According to PBEsol, Os1 Zr1 in R-3m has a lattice constant a of 4.593 Å, a lattice constant c of 5.628 Å, a density of 13.64 g/cm³, a mean distance to the nearest neighbour of 2.813 Å and a mean distance from Zr to its 8 nearest neighbours of 2.813 Å.

At the HSE06 level, Al6 Si5 in R-3c (-2.4% isotropic strain within the (0001) plane) shows a lattice constant a of 11.01 Å, a lattice constant c of 11.62 Å, a density of 2.468 g/cm³, a mean distance to the nearest neighbour of 2.433 Å, a shortest distance from Si to its first shell of neighbours of 2.363 Å and a longest distance from Si to its first shell of neighbours of 2.574 Å.

According to r2SCAN, Ge2 Nb1 Ta1 Zr2 in Immm (+1.5% isotropic strain within the (001) plane) has a lattice constant a of 3.901 Å, a lattice constant b of 3.953 Å, a lattice constant c of 14.81 Å, a density of 8.747 g/cm³, a mean distance to the nearest neighbour of 2.794 Å and a shortest distance from Nb to its first shell of neighbours of 2.777 Å.

According to HSE06, Al1 N5 Sc2 Y2 in R3m (ε_[1-100] = +2%, uniaxial) has a lattice constant a of 3.283 Å, a lattice constant c of 39.34 Å, a density of 5.018 g/cm³, a mean distance to the nearest neighbour of 2.257 Å, a shortest distance from Sc to its first shell of neighbours of 2.254 Å and a longest distance from Sc to its first shell of neighbours of 2.322 Å.

According to r2SCAN, PNO in I212121 has a lattice constant a of 4.447 Å, a lattice constant b of 4.773 Å, a lattice constant c of 7.024 Å, a density of 2.717 g/cm³, a mean distance to the nearest neighbour of 1.574 Å and a shortest distance from P to its first shell of neighbours of 1.563 Å.

According to r2SCAN, Ca3BAsO3 in P63/mmc has a lattice constant a of 5.083 Å, a lattice constant c of 12.13 Å, a density of 3.108 g/cm³ and a mean distance to the nearest neighbour of 1.970 Å.

According to r2SCAN, MoN2 in P-6m2 has a lattice constant a of 2.909 Å, a lattice constant c of 3.881 Å, a density of 7.235 g/cm³, a mean distance to the nearest neighbour of 1.626 Å, a shortest distance from N to its first shell of neighbours of 1.395 Å and a longest distance from N to its first shell of neighbours of 1.395 Å.

At the HSE06 level, Ag1 Mg1 Rb1 Te2 in I-4m2 shows a lattice constant a of 4.565 Å, a lattice constant c of 15.63 Å, a density of 4.820 g/cm³, a mean distance to the nearest neighbour of 3.068 Å and a mean distance from Rb to its 8 nearest neighbours of 3.898 Å.

At the HSE06 level, Mg3Cd3Se5Te in P3m1 (-1.6% uniaxial strain along [0001]) shows a lattice constant a of 4.361 Å, a lattice constant c of 20.76 Å, a density of 4.529 g/cm³, a mean distance to the nearest neighbour of 2.615 Å, a shortest distance from Se to its first shell of neighbours of 2.566 Å and a longest distance from Se to its first shell of neighbours of 2.656 Å.

At the PBEsol level, Be2 Cl5 Cs1 in C2 shows a lattice constant a of 10.34 Å, a lattice constant b of 5.323 Å, a lattice constant c of 7.374 Å, a density of 2.713 g/cm³, a mean distance to the nearest neighbour of 2.179 Å and a β of the conventional cell of 98.09 °.

At the r2SCAN level, wurtzite indium(III) antimonide shows a lattice constant a of 4.623 Å, a lattice constant c of 7.610 Å, a density of 5.578 g/cm³ and a mean distance to the nearest neighbour of 2.836 Å. In the lab, InSb (F-43m) shows a density of 5.77 g/cm³ (300 K). In the lab, InSb (P63mc) shows a = 4.571, c = 7.522 Å (nanostructure, X-ray diffraction).

According to r2SCAN, Hg1 Se2 Te1 Zn2 in Cm has a lattice constant a of 7.273 Å, a lattice constant b of 4.199 Å, a lattice constant c of 10.50 Å, a density of 6.389 g/cm³, a mean distance to the nearest neighbour of 2.540 Å and a β of the conventional cell of 90.00 °.

According to r2SCAN, Ag1 In1 Sn1 in Amm2 has a lattice constant a of 3.056 Å, a lattice constant b of 3.485 Å, a lattice constant c of 12.99 Å, a density of 8.192 g/cm³ and a mean distance to the nearest neighbour of 3.010 Å.

At the r2SCAN level, Al4N3P in P3m1 (at 12 GPa) shows a lattice constant a of 3.198 Å, a lattice constant c of 10.54 Å, a density of 3.218 g/cm³, a mean distance to the nearest neighbour of 1.908 Å, a shortest distance from Al to its first shell of neighbours of 1.863 Å and a longest distance from Al to its first shell of neighbours of 1.915 Å.

At the r2SCAN level, Mo1 Ti3 in Immm shows a lattice constant a of 3.194 Å, a lattice constant b of 4.570 Å, a lattice constant c of 9.111 Å, a density of 5.982 g/cm³ and a mean distance to the nearest neighbour of 2.639 Å.

At the r2SCAN level, Hg1 Pb2 S4 Sn1 in Pmm2 shows a lattice constant a of 4.093 Å, a lattice constant b of 5.877 Å, a lattice constant c of 8.213 Å, a density of 7.245 g/cm³, a mean distance to the nearest neighbour of 2.835 Å and a mean distance from Pb to its 6 nearest neighbours of 2.961 Å.

According to r2SCAN, Heusler TiCo2Ge has a lattice constant a of 5.804 Å, a density of 8.099 g/cm³, a mean distance to the nearest neighbour of 2.513 Å, a shortest distance from Ge to its first shell of neighbours of 2.513 Å and a longest distance from Ge to its first shell of neighbours of 2.513 Å. As measured, TiCo2Ge (Fm-3m) has a = 5.807 Å.

According to HSE06, Ag2HgGeS4 in I-42m (-2% biaxial strain in the (001) plane) has a lattice constant a of 5.512 Å, a lattice constant c of 12.11 Å, a density of 5.569 g/cm³, a mean distance to the nearest neighbour of 2.352 Å, a shortest distance from Ge to its first shell of neighbours of 2.228 Å and a longest distance from Ge to its first shell of neighbours of 2.228 Å. In experiments on unstrained Ag2HgGeS4 (orthorhombic), the density is 5.629 g/cm³ (X-ray density).

According to r2SCAN, Ba4 S2 Se1 Te1 in Pmmm (ε_[001] = +1%, uniaxial) has a lattice constant a of 4.674 Å, a lattice constant b of 6.669 Å, a lattice constant c of 9.513 Å, a density of 4.591 g/cm³, a mean distance to the nearest neighbour of 3.292 Å and a shortest distance from S to its first shell of neighbours of 3.306 Å.

At the r2SCAN level, B2 nickel monoaluminide shows a lattice constant a of 2.863 Å, a density of 6.063 g/cm³, a mean distance to the nearest neighbour of 2.479 Å, a shortest distance from Ni to its first shell of neighbours of 2.479 Å and a longest distance from Ni to its first shell of neighbours of 2.479 Å. When it is measured, a = 2.874 Å (CsCl type, single crystal, 298 K) and the density is 5.9 g/cm³ (B2, approximate).

At the r2SCAN level, Al3 Rh1 in P4/nmm (remark: doubtful) shows a lattice constant a of 2.905 Å, a lattice constant c of 14.10 Å and a mean distance from the Rh site to its 12 nearest neighbours of 2.676 Å.

At the r2SCAN level, Hg1 Na2 Se2 in I4/mmm shows a lattice constant a of 4.243 Å, a lattice constant c of 16.37 Å, a density of 4.559 g/cm³ and a mean distance to the nearest neighbour of 2.664 Å.

At the r2SCAN+D3(BJ) level, ordered Cd0.25Hg0.75O in Pm shows a lattice constant a of 3.476 Å, a lattice constant b of 5.242 Å, a lattice constant c of 6.840 Å, a density of 10.55 g/cm³ and a β of the conventional cell of 100.8 °.

According to r2SCAN, Al2 Ga1 N2 P1 in Cm has a lattice constant a of 11.12 Å, a lattice constant b of 3.359 Å, a lattice constant c of 4.735 Å, a density of 3.771 g/cm³, a mean distance to the nearest neighbour of 1.981 Å and a β of the conventional cell of 114.5 °.

At the r2SCAN level, delta-AuSn in P63/mmc (-1% uniaxial strain along [0001]) shows a lattice constant a of 4.371 Å, a lattice constant c of 5.526 Å, a density of 11.47 g/cm³, a mean distance to the nearest neighbour of 2.820 Å, a shortest distance from Au to its first shell of neighbours of 2.763 Å and a longest distance from Au to its first shell of neighbours of 2.877 Å. Experiment gives unstrained AuSn (NiAs type, P63/mmc) a = 4.31, c = 5.5 Å (composition may deviate from nominal) and a density of 11.6 g/cm³.

At the r2SCAN level, Al9 Ta1 Ti2 in Fmmm shows a lattice constant a of 5.409 Å, a lattice constant b of 8.558 Å, a lattice constant c of 16.22 Å, a density of 4.595 g/cm³ and a mean distance to the nearest neighbour of 2.695 Å.

According to r2SCAN, ordered Sc0.75Al0.25N in Pm-3m (at p = 5 GPa) has a lattice constant a of 4.390 Å, a density of 4.278 g/cm³, a mean distance to the nearest neighbour of 2.195 Å, a shortest distance from Sc to its first shell of neighbours of 2.195 Å, a longest distance from Sc to its first shell of neighbours of 2.195 Å and a change in volume of -2.154 %.

At the PBEsol level, Bi1 Pb2 Sr1 in P4/mmm (-1.6% isotropic strain within the (110) plane) shows a lattice constant a of 4.891 Å, a lattice constant c of 5.025 Å, a density of 9.826 g/cm³, a mean distance to the nearest neighbour of 3.405 Å, a shortest distance from Sr to its first shell of neighbours of 3.405 Å and a longest distance from Sr to its first shell of neighbours of 3.511 Å.

According to r2SCAN, I2 O1 Sr2 in Ibam has a lattice constant a of 7.549 Å, a lattice constant b of 13.09 Å, a lattice constant c of 6.510 Å, a density of 4.595 g/cm³, a mean distance to the nearest neighbour of 2.793 Å and a mean distance from I to its 10 nearest neighbours of 3.706 Å. Experiment gives it a = 7.412 Å (X-ray diffraction, on the paper's own axes).

According to r2SCAN, Al2 As1 In3 Sb4 in R3m (-1.5% isotropic strain within the (0001) plane) has a lattice constant a of 4.400 Å, a lattice constant c of 55.10 Å, a density of 5.179 g/cm³, a mean distance to the nearest neighbour of 2.668 Å, a shortest distance from In to its first shell of neighbours of 2.678 Å and a longest distance from In to its first shell of neighbours of 2.827 Å.

At the r2SCAN level, Ge2 Si1 in P3m1 (-0.75% isotropic strain within the (0001) plane) shows a lattice constant a of 3.921 Å, a lattice constant c of 9.697 Å, a density of 4.460 g/cm³, a mean distance to the nearest neighbour of 2.401 Å, a shortest distance from Si to its first shell of neighbours of 2.394 Å and a longest distance from Si to its first shell of neighbours of 2.403 Å.

At the r2SCAN level, silicon in C2/m (at p = 1 GPa) shows a lattice constant a of 13.77 Å, a lattice constant b of 3.832 Å, a lattice constant c of 6.313 Å, a density of 2.256 g/cm³, a mean distance to the nearest neighbour of 2.330 Å and a shortest distance from Si to its first shell of neighbours of 2.309 Å. In experiments on Si (Fd-3m) at ambient pressure, the density is 2.3 g/cm³ (298 K, rounded value).